Computed values

1. CoPdGeSi in Pmn2₁: DFT (PBE) density of states within about 0.2 eV of the Fermi level 0.373 states/eV per atom
2. Ta₃ZrC₄ in Pmm2: DFT (r2SCAN) (remark: doubtful: it includes the strain energy of another functional's geometry) formation energy -0.26 eV per atom
3. MoWS₄, two-dimensional (2D) nanosheet, uniaxial strain ε_yy = +1%, y in-plane and ⊥ shortest lattice vector: GLLB-SC calculated band gap 2.42 eV
4. Co₂NiRu in P4/mmm, pressure: 6 GPa: vdW-DF magnetic moment 1.02 μB per atom
5. NbAs in I4₁md, ε_biax = -2% in the (001) plane: PET-OMAD-S (machine-learned potential) lowest optical phonon at the zone centre (negative if imaginary) 140.2 cm⁻¹
6. Mg2GeO2S2 in Cm, +2.4% biaxial strain in the (001) plane: DFT (PBEsol) hole mass (harmonic mean over directions) 0.697 m_e, energy relative to the unstrained cell 7.137 meV/atom, mean in-plane stress, positive in tension 3.146 GPa
7. AgMo₆S₈ in R3̄, +1.5% strain along [11̄00], no Poisson relaxation: PET-MAD-S 1.6 (machine-learned potential) energy relative to the unstrained cell 0.794 meV/atom, uniaxial stress, positive in tension 0.932 GPa
8. Cu₇Ni in Fm3̄m, ε_biax = -1% in the (001) plane: DFT (PBEsol) density 9.397 g/cm³, mean distance to the nearest neighbour 2.486 Å, shortest distance from Cu to its first shell of neighbours 2.486 Å, longest distance from Cu to its first shell of neighbours 2.516 Å, strain normal to the (001) plane 1.387 %
9. Ir₅Ru₃ in Amm2, ε_biax = +2.4% in the (001) plane: LAK calculated band gap 0.00 eV
10. Ti₂SrBaO₆ in P4/mmm: DFT (r2SCAN) calculated smallest direct gap 2.279 eV; vs experiment: Ti2SrBaO6 (alloy, Pm-3m): smallest direct gap = 3.96 eV (film, optical transmittance)
11. Ti in Im-3m: DFT (r2SCAN) volume 17.2 Å³ per atom; vs experiment: volume = 17.68 Å³/atom (298 K, diffraction)
12. ZnCdS₂ in P3m1: PET-OMAD-S+D3(BJ) (machine-learned potential) volume 21.3 Å³ per atom
13. NiTi₃Si₄ in Pm, -1.5% [001] uniaxial strain: DFT (r2SCAN) density of states within about 0.2 eV of the Fermi level 0.467 states/eV per atom
14. LiVSeO4 in Pnma: PBE+U volume 11.9 Å³ per atom
15. K₂ClBr in R3̄m, ε_biax = +0.5% in the (0001) plane: DFT (r2SCAN) electron effective mass 0.42 electron masses
16. InSc2AlO6 in R3, +1.5% biaxial strain in the (0001) plane, other dimensions held: DFT (PBE) (remark: doubtful: it includes the strain energy of another functional's geometry) energy relative to the unstrained cell -19.13 meV/atom